DFT results

formula	space group	method	remark	mean atomic volume [Å³/atom]	observed
Pt5In3	Pbam	GAM	-	17.6	-
Cu2HgSnSeTe3	Cm	MACE-MPA-0 (machine-learned potential)	-	29.8	-
HfTiSnS6 (hafnium titanium tin sulfide)	P1, #1	PET-OMat-S+D3(BJ) (machine-learned potential)	-	21.0	-
Ta2Cu	Fmmm	BEEF-vdW	-	16.4	-
HfZr3Sn2S4Se8	Cm, #8	rev-vdW-DF2	-	24.5	-
La-Pt-Zn-Cd compound La3Pt4Zn2Cd2	Imm2, #44	PET-OMAD-S (machine-learned potential)	-	21.3	-
CsKAg2F6 (cesium potassium silver fluoride)	I422, #97	LDA	doubtful	15.8	-
Nb-Mo-Co compound NbMo3Co3	P-6m2, #187	PET-OMat-S (machine-learned potential)	-	13.7	-
Al2Te5 (aluminum telluride)	P-1, #2	rVV10	doubtful: it relaxed to a cell whose proportions differ from the given one's by over 8%	33.2	-
CoNiAl2	P4/mmm	rVV10	-	12.0	-
MgHg2Te3	Cmc21	MACE-MPA-0 (machine-learned potential)	-	36.2	-
Ta-Ru-Al compound Ta2Ru3Al	P4/mmm, #123	r2SCAN	-	14.9	-
BaPb5HfO8 (barium lead hafnium oxide)	Immm, #71	HSE06	-	18.4	-
molybdenum	-	PBEsol	-	15.4	volume = 15.59 Å³/atom (diffraction)
Zr-Ga compound Zr3Ga7	C2/m, #12	PBEsol	-	17.1	-
Pb2RuBiO6 (lead ruthenium bismuth oxide)	P21/c, #14	SevenNet-l3i5 (machine-learned potential)	not the ground state	14.8	-
Ta4AuSiC2	P-6m2	MACE-MPA-0 (machine-learned potential)	-	14.3	-
Ba3Hf2ZrP6 (barium hafnium zirconium phosphide)	C2/m, #12	HSE06	-	24.6	-
Pb4SnSe2Te3	Imm2	PBEsol	-	31.0	-
Cr2Hf2C3 (chromium hafnium carbide)	C2/m, #12	PBEsol	-	11.3	-
NbAl3	Pm-3m	PBEsol	-	15.6	-
BeNaAgSiSe4	I-4	HSE06	-	23.1	-
In2Al5GaSb2As6	Fmm2, #42	HSE06	-	25.7	-
Na3HCl2	P-3m1, #164	HSEsol	-	19.4	-
Ca2ZnGa6	C2/m	PBEsol	-	19.3	-
Ni5SiSe2	I4/mmm, #139	rev-vdW-DF2	-	14.1	-
MnCoNiSe3	P21/m	r2SCAN+rVV10	doubtful	18.6	-
TiNb3C2As2	P3m1, #156	PBEsol	-	13.7	-
Ga4AsP2Bi	P-42m, #111	HSEsol	-	22.9	-
Sc2Ge	P4/nmm	r2SCAN+rVV10	-	20.4	-
CaRh2Si2	I4/mmm	rVV10	-	17.1	-
CsRbK2Pd2Te4	C2, #5	HSE06	-	35.5	-